Calculated properties

## Sr3Ru2S7 in C2/m, at 1 GPa
r²SCAN+rVV10 results
remark: doubtful
DOS near E<sub>F</sub> (about ±0.4 eV): 0.492 states/eV per atom

## Al1 Ga3 P4 in Cm, +1% biaxial strain in the (010) plane
PBEsol results
direction-averaged hole mass m<sub>h</sub> (harmonic mean): 0.243 m_e
elastic strain energy: 2.136 meV per atom
average in-plane stress (tensile positive): 1.790 GPa

## Al1 Ga1 Sb2 in P-4m2
PBEsol results
mean atomic volume: 29 Å³/atom

## MnAuSb in F-43m, on the lattice of MnPtSb
PBE results
DOS near E<sub>F</sub> (about ±0.2 eV): 0.474 states/eV per atom
average electron speed at the Fermi level: 4.814 10⁵ m/s
near-E<sub>F</sub> spin polarization: -41.08 %
largest atomic spin magnetic moment: 3.938 μB
experiment: unstrained MnAuSb (F-43m): ordered moment = 4.2 μB (for Mn)

## Rb4ZnPAs in R3m
MACE-MPA-0 (machine-learned potential) results
mean atomic volume: 40 Å³/atom

## Pt1 Se2, 2D form, +2% uniaxial strain in its plane, at right angles to a shortest lattice vector
LDA results
calculated smallest direct gap: 1.407 eV

## N2 O1 Si2 in Cmc2<sub>1</sub>, +1% biaxial strain in the (100) plane
MACE-MPA-0 (machine-learned potential) results
elastic strain energy: 2.128 meV per atom
average in-plane stress (tensile positive): 2.792 GPa

## K1 Li4 Nb1 O5 in P-1, +3% biaxial strain in the (001) plane, other dimensions held
PBEsol results
remark: doubtful
direction-averaged hole mass m<sub>h</sub> (harmonic mean): 3.140 m_e

## Hf1 Se6 Ti2, 2D form, +1.2% uniaxial strain in its plane, at right angles to a shortest lattice vector
PBE results
elastic strain energy: 0.579 meV per atom
σ<sub>2D</sub> (uniaxial, tensile positive): 0.538 N/m

## ScAlO3 in Pm-3m
PBEsol results
remark: doubtful: it includes the strain energy of another functional's geometry
relative energy vs. the R-3c polymorph: 325.1 meV per atom

## O2 Pb1 Se1 Zr1 in P4/mmm, at 3 GPa
PET-OMat-S (machine-learned potential) results
mean atomic volume: 19 Å³/atom

## Li6PBi in P-6m2
PBEsol results
lowest zone-centre optic mode frequency (negative when imaginary): 79.62 cm-1

## cubic spinel Zn2GeO4 in Fd-3m
PBE results
density ρ: 5.876 g/cm3
⟨d<sub>NN</sub>⟩: 1.905 Å
cell length a: 8.456 Å
average distance from the Ge site to its 4 nearest neighbors: 1.818 Å
experiment: Zn2GeO4 (R-3): density = 4.823 g/cm³

## Mo3 P4 V1 in Pmm2
PBE results
DOS near E<sub>F</sub> (about ±0.2 eV): 0.560 states/eV per atom

## Hf1 O2 in Pbca
HSE06@PBE results
calculated smallest direct gap: 5.808 eV
experiment: Hf1 O2 (phase not stated): smallest direct gap = 5.9 eV

## Nb1 O5 Ta1 in Pmm2, +3.38% shear strain between [100] and [001]
r²SCAN results
⟨d<sub>NN</sub>⟩: 1.878 Å
shortest Ta–X distance (X in the first shell): 1.848 Å
longest Ta–neighbour distance in the first coordination sphere: 2.197 Å

## Ge3 Si2 Sn1 in C222, +1% biaxial strain in the (001) plane
PBEsol results
longest Ge–neighbour distance in the first coordination sphere: 2.602 Å
strain along the (001) plane normal: -0.832 %

## Cu1 Sc1 Zr2 in Pmm2, at 6 GPa
PBEsol results
DOS near E<sub>F</sub> (about ±0.2 eV): 1.304 states/eV per atom

## Zr2GeO3 in P-6m2, on the lattice of Ti2GeO3
PBE results
DOS near E<sub>F</sub> (about ±0.2 eV): 0.344 states/eV per atom

## rock-salt MgO, +1.5% biaxial strain in the (111) plane
PBE results
mean atomic volume: 10 Å³/atom
experiment: unstrained MgO (Fm-3m): volume = 9.34 Å³/atom (diffraction)

## In2 Se1 Te1 in Cm
LDA results
remark: doubtful: the gap is so narrow that the bands may be crossed or inverted
calculated electronic band gap: 0.1 eV

## Pb1 Se1 Te1 Zn1 in R3m
PBE results
remark: doubtful
DOS near E<sub>F</sub> (about ±0.2 eV): 0.095 states/eV per atom

## Gd4 Ge6 Zn5 in Cmc2<sub>1</sub>
PBE+U results
largest atomic spin magnetic moment: 6.900 μB

## Au2In in I4/mmm
MACE-MPA-0 (machine-learned potential) results
Voigt–Reuss–Hill shear modulus: 16.01 GPa
Hill Young's modulus E<sub>H</sub>: 45.38 GPa
elastic stiffness c11: 92.92 GPa
elastic stiffness c12: 76.20 GPa
elastic stiffness c13: 85.60 GPa
elastic stiffness c33: 207.9 GPa